{"formula": "Na4SnO3", "sg": "Cc", "xc": "PBEsol+D3(BJ)", "theoretical band gap [eV]": 1.88}
{"formula": "CuAu-I ordered InGaAs2", "sg": "P-4m2", "xc": "B3LYP", "remark": "doubtful: the run may have ended in a false, metastable or unconverged electronic or spin state", "theoretical band gap [eV]": 0.33, "experimental value": "Ga0.5In0.5As (alloy): band gap 0.8 eV (polycrystal, 100 K, direct, n = 5e16 to 2.5e18 cm-3, photoconductivity)"}
{"formula": "Al6PAs3Sb2", "sg": "Pmm2", "case": "+2.4% uniaxial strain along [010]", "xc": "HSE06@PBE", "theoretical band gap [eV]": 1.30}
{"formula": "Ti3NbAl2C2", "sg": "P-3m1", "case": "P-3m1-type order, 17% pairs of dissimilar atoms", "xc": "LDA", "theoretical band gap [eV]": 0.00}
{"formula": "FeCoPdNi", "sg": "Pmmm", "xc": "LDA (VWN)", "theoretical band gap [eV]": 0.00}
{"formula": "Y2GeSiO7", "sg": "Pm", "case": "-1% biaxial strain parallel to (001)", "xc": "TPSS", "theoretical band gap [eV]": 4.39}
{"formula": "Hf2Al3C4", "sg": "P63/mmc", "case": "sheared by +5.4% between the [0001] and [1-100] axes", "xc": "PBEsol", "theoretical band gap [eV]": 0.00}
{"formula": "FePO4", "sg": "Cmcm", "case": "+2% biaxial strain in the (001) plane, other dimensions held", "xc": "PBEsol", "theoretical band gap [eV]": 0.00}
{"formula": "NaSbTe2", "sg": "R-3m", "case": "+2.4% uniaxial strain along [0001]", "xc": "PBEsol", "theoretical band gap [eV]": 0.70, "experimental value": "unstrained NaSbTe2 (alloy, Fm-3m): band gap 0.47 eV"}
{"formula": "GaSb", "xc": "B3PW91", "theoretical band gap [eV]": 0.72, "experimental value": "band gap 0.72 eV (sphalerite)"}
{"formula": "Zn5HgTe6", "sg": "P3m1", "xc": "LAK", "theoretical band gap [eV]": 1.35}
{"formula": "stishovite (SiO2)", "case": "3 GPa", "xc": "HSE06", "theoretical band gap [eV]": 7.37, "experimental value": "SiO2 (P42/mnm) at ambient pressure: optical gap 8.75 eV (single crystal, 290 K, optical absorption threshold)"}